Q: What does HSE06@PBE give for a neutral I vacancy (next to 3 Pb) in MgPbI4 (space group P-3m1) (24-atom cell)?
A: The calculated largest spacing between adjacent energy levels near the Fermi level is 1.599 eV, the calculated occupied-unoccupied gap is 0.603 eV, the net spin magnetic moment per cell is 1 Bohr magnetons and the maximum local spin moment is 0.095 Bohr magnetons.

Q: What does GGA-PBEsol give for Zn substituting for Ga in InGa2Al3P6 (space group Cm) (1 in 6)?
A: The calculated largest spacing between adjacent energy levels near the Fermi level is 1.332 eV and the calculated occupied-unoccupied gap is 0.000 eV.

Task: estimate the SCAN result for C6Si5Ti (space group P3m1, trigonal).
Answer: calculated largest spacing between adjacent energy levels near the Fermi level 1.243 eV and calculated occupied-unoccupied gap 1.243 eV

Q: What does revTPSS give for In substituting for Pt in SnPtSe4 (space group Imma) (1 in 4)?
A: The calculated largest spacing between adjacent energy levels near the Fermi level is 0.477 eV and the calculated occupied-unoccupied gap is 0.000 eV.

Task: estimate the PBE0@PBE result for a neutral gallium-on-indium antisite (site 1 of 2) in AlGaIn2N4 (space group I-4, tetragonal) (calculated in a cell of 32 atoms).
Answer: calculated largest spacing between adjacent energy levels near the Fermi level 2.744 eV and calculated occupied-unoccupied gap 2.744 eV

Q: What does HSE give for AsIn2P (space group P3m1, trigonal)?
A: The calculated largest spacing between adjacent energy levels near the Fermi level is 0.782 eV and the calculated occupied-unoccupied gap is 0.782 eV.

Task: estimate the GGA-PBE result for a neutral lithium vacancy in LiS2Y (space group R-3m, rhombohedral) (calculated in a cell of 28 atoms).
Answer: calculated largest spacing between adjacent energy levels near the Fermi level 2.045 eV and calculated occupied-unoccupied gap 0.000 eV

Q: What does GGA-PBEsol give for Hg3SSeBr2 (space group C2)?
A: The calculated largest spacing between adjacent energy levels near the Fermi level is 1.535 eV and the calculated occupied-unoccupied gap is 1.535 eV.

Q: What does HSE06+D3(BJ) give for an antimony-for-selenium substitution in I2Li4PbSe2 (space group P4/mmm, tetragonal) (25% Sb doping) (remark: doubtful)?
A: The calculated largest spacing between adjacent energy levels near the Fermi level is 0.993 eV.

Q: What does r²SCAN give for In4SSe3 (space group P3m1, trigonal)?
A: The calculated largest spacing between adjacent energy levels near the Fermi level is 0.779 eV and the calculated occupied-unoccupied gap is 0.779 eV.

Task: estimate the r²SCAN result for a neutral O vacancy in Na3VO4 (space group I-42m) (under +2.4% of biaxial strain in the (001) plane, 32-atom cell).
Answer: calculated largest spacing between adjacent energy levels near the Fermi level 2.477 eV and calculated occupied-unoccupied gap 1.775 eV

Q: What does GGA-PBEsol give for a neutral hydrogen vacancy (site 2 of 2) in lithium hydrosulfide (space group Pmc2_1, orthorhombic) (calculated in a cell of 24 atoms)?
A: The calculated largest spacing between adjacent energy levels near the Fermi level is 2.905 eV and the calculated occupied-unoccupied gap is 0.116 eV.

Q: What does GGA-PBEsol give for a mercury-for-gallium substitution (site 1 of 5) in Ga5InN6 (space group P3m1, trigonal) (substituted fraction x = 1/15)?
A: The calculated largest spacing between adjacent energy levels near the Fermi level is 0.715 eV and the calculated occupied-unoccupied gap is 0.000 eV.

Task: estimate the AM05 result for a neutral rubidium vacancy in ClO3Rb (space group R3m, rhombohedral) (calculated in a cell of 35 atoms).
Answer: calculated largest spacing between adjacent energy levels near the Fermi level 5.393 eV and calculated occupied-unoccupied gap 0.000 eV

Task: estimate the DFT-LDA result for MoSeTe (space group Pmma, orthorhombic).
Answer: calculated largest spacing between adjacent energy levels near the Fermi level 0.593 eV and calculated occupied-unoccupied gap 0.593 eV

Task: estimate the PBEsol+D3(BJ) result for a cadmium-for-indium substitution (5-fold site) in gamma-indium(III) selenide (substituted fraction x = 1/12).
Answer: calculated largest spacing between adjacent energy levels near the Fermi level 0.926 eV and calculated occupied-unoccupied gap 0.000 eV
Experiment gives undoped In2Se3 (γ, P61) a band gap of 1.81 eV.

Task: estimate the PBE0 result for a neutral oxygen vacancy (site 4 of 4) in Mg5O6Zn (space group Cmmm, orthorhombic) (calculated in a cell of 24 atoms).
Answer: calculated largest spacing between adjacent energy levels near the Fermi level 3.365 eV and calculated occupied-unoccupied gap 3.365 eV

Task: estimate the GGA-PBEsol result for CdMgTe3Zn (space group P6_3mc, hexagonal).
Answer: calculated largest spacing between adjacent energy levels near the Fermi level 0.964 eV and calculated occupied-unoccupied gap 0.964 eV

Task: estimate the HSE result for a neutral magnesium vacancy in H3LiMg (space group R3c, rhombohedral) (calculated in a cell of 70 atoms).
Answer: calculated largest spacing between adjacent energy levels near the Fermi level 4.277 eV, calculated occupied-unoccupied gap 0.202 eV, net spin magnetic moment per cell 2 Bohr magnetons and maximum local spin moment 0.162 Bohr magnetons

Q: What does HSE06@PBE give for neutral hydrogen in an interstitial position in NbO5Ta (space group Pm, monoclinic) (calculated in a cell of 28 atoms)?
A: The calculated largest spacing between adjacent energy levels near the Fermi level is 3.389 eV, the calculated occupied-unoccupied gap is 3.389 eV, the net spin magnetic moment per cell is 1 Bohr magnetons and the maximum local spin moment is 0.262 Bohr magnetons.

Task: estimate the DFT-LDA result for a neutral molybdenum-on-sulfur antisite (site 2 of 10) in MoS10W4 (space group Cm, monoclinic) (calculated in a cell of 30 atoms).
Answer: calculated largest spacing between adjacent energy levels near the Fermi level 0.250 eV and calculated occupied-unoccupied gap 0.135 eV

Task: estimate the HSE result for a neutral oxygen vacancy (next to 2 Si and 1 Ti) in titanium orthosilicate (space group Cmmm, orthorhombic) (calculated in a cell of 24 atoms).
Answer: calculated largest spacing between adjacent energy levels near the Fermi level 2.375 eV and calculated occupied-unoccupied gap 0.931 eV

Task: estimate the r²SCAN result for selenium (space group P3_121, trigonal) (at a (0001) biaxial strain of -1%).
Answer: calculated largest spacing between adjacent energy levels near the Fermi level 0.543 eV and calculated occupied-unoccupied gap 0.543 eV
Experimentally, unstrained Se (grey (trigonal), P3121) has a band gap of 1.8 eV.

Task: estimate the HSE03 result for C2SiTi (space group P6_3mc, hexagonal).
Answer: calculated largest spacing between adjacent energy levels near the Fermi level 1.458 eV and calculated occupied-unoccupied gap 1.458 eV

Q: What does GGA-PBE give for scheelite lutetium orthovanadate?
A: The calculated largest spacing between adjacent energy levels near the Fermi level is 2.459 eV and the calculated occupied-unoccupied gap is 2.459 eV.
In experiments on LuVO4 (I41/amd), the band gap is 3.76 eV (optical absorption).

Task: estimate the HSE result for a neutral gallium vacancy in rock salt gallium nitride (calculated in a cell of 32 atoms).
Answer: calculated largest spacing between adjacent energy levels near the Fermi level 0.934 eV, calculated occupied-unoccupied gap 0.000 eV, net spin magnetic moment per cell 2.999 Bohr magnetons and maximum local spin moment 0.216 Bohr magnetons
Experimentally, undoped GaN (P63mc) has a band gap of 3.3 eV (0 K, direct).

Task: estimate the DFT-LDA result for AlBN2 (space group P3m1, trigonal).
Answer: calculated largest spacing between adjacent energy levels near the Fermi level 4.022 eV and calculated occupied-unoccupied gap 4.022 eV

Task: estimate the HSE result for neutral helium in an interstitial position in CuAu-ordered copper indium diselenide (calculated in a cell of 32 atoms).
Answer: calculated largest spacing between adjacent energy levels near the Fermi level 0.759 eV and calculated occupied-unoccupied gap 0.759 eV
Experimentally, CuInSe2 (chalcopyrite, I-42d) has a band gap of 1.05 eV (p-type).

Task: estimate the HSE result for a neutral Si vacancy in ZrSiC2 (space group R3m) (28-atom cell) (remark: doubtful).
Answer: calculated largest spacing between adjacent energy levels near the Fermi level 0.500 eV

Q: What does r²SCAN give for Pb substituting for Al (site 3 of 5) in GaAl5P3As3 (space group P3m1) (1 in 20)?
A: The calculated largest spacing between adjacent energy levels near the Fermi level is 0.761 eV and the calculated occupied-unoccupied gap is 0.000 eV.

Task: estimate the DFT-LDA result for silica (space group C2, monoclinic).
Answer: calculated largest spacing between adjacent energy levels near the Fermi level 6.376 eV and calculated occupied-unoccupied gap 6.376 eV
When SiO2 (amorphous, fused silica) is measured, the band gap is 9.0 eV (298 K).

Task: estimate the GGA-PBE result for a neutral oxygen vacancy (site 1 of 4) in Lu2NbO8Ta (space group P2, monoclinic) (calculated in a cell of 24 atoms).
Answer: calculated largest spacing between adjacent energy levels near the Fermi level 2.183 eV and calculated occupied-unoccupied gap 1.001 eV